DFT results

| formula | symmetry | case | functional | remark | result | observed |
|---|---|---|---|---|---|---|
| ordered GeS0.25Se0.75 | Pm | - | HSE06 | - | theoretical minimum direct energy gap 1.579 eV | - |
| Ba3Mn2S8 | R-3m | - | PBEsol | not the ground state | net spin moment 0.31 μ_B/atom | - |
| Cu2SnHfO4 | Cm | on the lattice of Cu2SnGeO4 | rev-vdW-DF2 | - | nearest-neighbor distance averaged over all atoms 2.109 Å; Hf-site bond length averaged over the 2 nearest neighbours 2.014 Å | - |
| face-centered cubic Au | - | - | WC | - | elastic modulus C44 34.79 GPa; Poisson's ratio (Voigt–Reuss–Hill average) 0.436; polycrystalline P-wave velocity 3.278 km/s; polycrystalline transverse sound velocity 1.107 km/s; ΘD (elastic) 145.5 K | C44 42 GPa (cubic, single crystal, 296.5 K), Poisson's ratio 0.42, longitudinal speed of sound 3.24 km/s (polycrystal, 295 K), transverse speed of sound 1.2 km/s (approximate), Debye temperature 165 K (compiled low-temperature limit) |